DFT results

| Compound | Symmetry | Functional | Result | measured |
|---|---|---|---|---|
| cubic perovskite rubidium calcium fluoride | - | BEEF-vdW | a-axis lattice constant 4.562 angstrom | a = 4.455 Å (cubic perovskite) |
| Mn7SiO12 | I41/acd | r²SCAN0 | a-axis lattice constant 9.387 angstrom; cell parameter along the c axis 18.594 angstrom | a = 9.408, c = 18.668 Å (braunite) |
| spinel cobalt(II,III) oxide | - | MS2 | bulk modulus B0 226 GPa | bulk modulus = 190 GPa |
| BaZnF4 | Cmc21 | r²SCAN+D3 | single-crystal elastic constant C33 86.8 GPa; single-crystal elastic constant C44 20.3 GPa; single-crystal elastic constant C66 30.3 GPa | - |
| rutile-type manganese(II) fluoride | - | PBE | formation energy -2.33 eV atom⁻¹ | formation enthalpy = -794.96 kJ/mol (298 K) |
| orthorhombic yttrium orthoferrite | Pnma | B3LYP | a-axis lattice constant 5.629 angstrom; unit-cell edge length b 7.686 angstrom; cell parameter along the c axis 5.319 angstrom | a = 5.603, b = 7.641, c = 5.296 Å (powder XRD, on the paper's own axes) |
| BaAg2SnS4 | I222 | r²SCAN0 | calculated VBM–CBM gap 2.36 eV | band gap = 1.77 eV (powder, UV-Vis-NIR diffuse reflectance) |
| L12 ZrRh3 | - | LDA | formation energy -0.71 eV atom⁻¹ | - |